Calculated properties

DFT-HSE06 run on Bi₂Sr₄O (100) in I4mm, film thickness 9.9 Å finished: electron affinity = 2.3 eV
TM run on PtLa₃Te₂ (100) in I4/mmm, film thickness 8.9 Å finished: work function = 3.1 eV
DFT-PBEsol run on InMnV₆ in Pm-3, neutral Va_In, 32-atom supercell finished: density of states within about 0.4 eV of the Fermi level = 1.179 states/eV per atom
HSE03 run on Y₂La₂O in P4/mmm, neutral Yᵢ, 30-atom supercell finished: density of states within about 0.4 eV of the Fermi level = 0.816 states/eV per atom
DFT-PBEsol run on AlFe₂B₂ in P4/mbm finished: density of states within about 0.2 eV of the Fermi level = 0.452 states/eV per atom, spin polarisation near the Fermi level = -33.31 %, largest spin moment on one atom = 1.311 μB [measured: AlFe2B2 (Cmmm): ordered moment = 1.3 μB (for Fe, at 8 K, by neutron diffraction, on a powder)]
DFT-r2SCAN run on SnMnAg₂S₄ in I-4, Sb_Sn, 1 in every 4 substituted finished: lattice constant a = 5.825 Å, lattice constant c = 11.19 Å, mean distance from the doped site to its 4 nearest neighbours = 2.518 Å, change in volume per atom = 0.570 %
DFT-r2SCAN run on Pt₄Se₃S in Pm-3m finished: bulk modulus = 150 GPa
PET-OMat-S (machine-learned potential) run on Al₂Mn₃B₂ in Cmmm finished: shear modulus (Hill average) = 93.84 GPa, Young's modulus (Hill average) = 232.8 GPa, Poisson's ratio (Hill average) = 0.240, longitudinal speed of sound in a polycrystal = 7.000 km/s, transverse speed of sound in a polycrystal = 4.092 km/s, elastic Debye temperature = 623.5 K
DFT-r2SCAN run on LaRb₃Cl₆ in R-3, Ba_La, 1 in every 4 substituted finished: lattice constant a = 8.263 Å, lattice constant c = 19.90 Å, mean distance from the doped site to its 6 nearest neighbours = 3.022 Å, change in volume per atom = 2.593 %
DFT (LDA) run on GaAl2PSb2 in Imm2, (100) surface, 6.3 Å film (remark: doubtful: it includes the strain energy of another functional's geometry) finished: surface energy = 0.8 J/m2
DFT-PBEsol run on SrCuCrS3 in P21/m, neutral Sr vacancy, 24-atom cell (remark: doubtful: the moment doesn't fit the electron count, so bands are partly filled on this k-mesh) finished: net spin moment of the cell = 10.22 μB, largest spin moment on one atom = 2.635 μB
WC run on PtRh (10-11) in R-3m, film thickness 7.0 Å finished: density of states within about 0.2 eV of the Fermi level = 1.867 states/eV per atom
DFT-r2SCAN run on Ag₂Mg₄CaSr in Pmm2 finished: volume = 26 Å³/atom
DFT-r2SCAN run on Co₂YP₂ in P4/nmm finished: density of states within about 0.2 eV of the Fermi level = 0.448 states/eV per atom, spin polarisation near the Fermi level = -0.46 %, largest spin moment on one atom = 0.808 μB
LAK run on chromium dioxide in Pnma, S_O (site 2 of 2), dopant: S, 12.5% (remark: doubtful: the k-mesh, or the interpolation on it, may be too coarse) finished: net spin moment of the cell = 8.511 μB
SevenNet-0 (machine-learned potential) run on Ba2Au2Sn in Immm finished: formation energy = -0.8 eV/atom
SevenNet-l3i5 (machine-learned potential) run on InPd₄Sr₂As₃ in C222, La_Sr, 1 in every 6 substituted finished: substitution energy = -0.8 eV
HISS run on MgAuZn2 in I4/mmm, Cd substituting for Zn, 1 in 16 (remark: doubtful) finished: density of states within about 0.4 eV of the Fermi level = 0.192 states/eV per atom
SCAN+rVV10 run on Ni5SiSe2, neutral Ni-on-Se antisite in a sheet, 32-atom cell, from the pure elements (remark: doubtful: it includes the strain energy of another functional's geometry) finished: formation energy = 3.3 eV
HISS run on CoAsTe in P213, (001) surface, 8.9 Å film finished: computed smallest direct gap = 1.364 eV
DFT-r2SCAN run on silicon in Ia-3, Bi_Si, dopant: Bi, 1.56% finished: lattice constant a = 6.673 Å, mean distance from the doped site to its 4 nearest neighbours = 2.682 Å, change in volume per atom = 1.068 %
MACE-MPA-0 (machine-learned potential) run on Rh₅FeMg₄ (101) in P4/mmm, film thickness 9.0 Å finished: surface energy = 1.9 J/m2
DFT-PBEsol run on TlCaSbCl₆ in P312, neutral Sbᵢ, 27-atom supercell finished: net spin moment of the cell = 1 μB, largest spin moment on one atom = 0.298 μB
DFT-PBEsol run on HfMgAs₂ in R3m finished: elastic Debye temperature = 240.7 K
DFT-HSE06 run on SnBi₂FeO₆ (010) in P2₁/c, film thickness 6.0 Å finished: ionization potential = 5.4 eV
HSE12 run on Ge₃Sn₃Si₂ in Cm finished: hole mass (harmonic mean over directions) = 0.109 m_e
DFT-r2SCAN run on Cu₂YAs₂ in P-3m1, neutral Vac_As, 30-atom supercell finished: mean outward shift of the defect site's first shell of neighbours = 0.672 Å, largest shift of a host atom = 0.773 Å
DFT-r2SCAN run on SrCa2Zn2Si2 in R-3m, (11-20) surface, 6.3 Å film finished: mean distance to the nearest neighbour = 2.671 Å, distance between the film's outermost nuclei = 4.694 Å, shortest distance between two atoms = 2.364 Å
HISS+SOC run on HgZn2S2Se in P3m1, (11-20) surface, 4.0 Å film finished: computed smallest direct gap = 3.366 eV
MS-PBEl run on Cs2NaTlF6 in Fm-3m, O substituting for F, 4.17% O finished: net spin moment of the cell = 1 μB, largest spin moment on one atom = 0.768 μB
r2SCAN+D3(BJ) run on TiZrHfSe₆ in Cm finished: formation energy = -1.5 eV/atom
PET-OMat-S (machine-learned potential) run on Mg2AgGaSe4 in I-42m finished: shear modulus (Hill average) = 15.53 GPa, Young's modulus (Hill average) = 41.93 GPa, elastic constant C11 = 60.13 GPa, elastic constant C12 = 39.86 GPa, elastic constant C13 = 40.58 GPa, elastic constant C33 = 56.33 GPa